Computed values

[DFT-PBE] (112̄0)-oriented CuPt-type GaAs₀.₅Sb₀.₅ surface, 6.4-Å-thick slab: electron affinity = 4.61 eV
[DFT-PBE] (010)-oriented orthorhombic TiGeSi surface in Fdd2, orthorhombic, 10.7-Å-thick slab: work function = 3.68 eV
[PBE+D3(BJ)] orthorhombic SiP in Cmc21: volume = 19.6 Å³ per atom [experiment: volume 20.64 Å³/atom (293 K, diffraction)]
[DFT-PBEsol] monoclinic ordered Zr₃Co₂Ge₀.₅Si₂.₅ in Cm, monoclinic, neutral interstitial Si, 48 atoms per supercell: largest shift of a host atom = 0.501 Å